DFT results

Compound	Space group	Case	Method	Remark	Result	measured
Na3PO4	I-42m, no. 121	-	GGA-PBE	-	density 2.420 g/cm3; average nearest-neighbor distance 1.850 angstrom; lattice parameter along the a axis 4.966 angstrom; c-axis lattice parameter 9.124 angstrom; average P-site bond length (4 nearest neighbors) 1.566 angstrom	-
ScInGa2N4	R3m, no. 160	-	GGA-PBE	-	E_f -0.3 eV per atom	-
diamond cubic Si	Fd-3m	-	Tersoff (force field)	-	V/N 20 Å^3/atom	volume 20.02 Å³/atom (298 K, diffraction)
matlockite-type CaFCl	-	at p = 5 GPa	GGA-PBEsol	-	low-frequency dielectric constant 9	-
BiTe	P6_3/mmc, no. 194	initial structure: wurtzite	PET-OMat-S (machine-learned potential)	doubtful: it includes the strain energy of another functional's geometry	energy relative to the P-3m1 phase 263.5 meV atom⁻¹	-
PtNi3Si4	P4mm, no. 99	-	GGA-PBEsol	doubtful: it includes the strain energy of another functional's geometry	E_f -0.5 eV per atom	-
Fe3Al	Fm-3m	-	GGA-PBE	-	V/N 12 Å^3/atom	-
willemite-II Si3N4	-	-	GGA-PBEsol	-	shear modulus (VRH average) 146.3 GPa; VRH Young's modulus 369.8 GPa; energy relative to the P63/m phase 83.98 meV atom⁻¹	Si3N4 (phase not stated): shear modulus 126 GPa; Si3N4 (β, P63/m): Young's modulus 300 GPa (ceramic)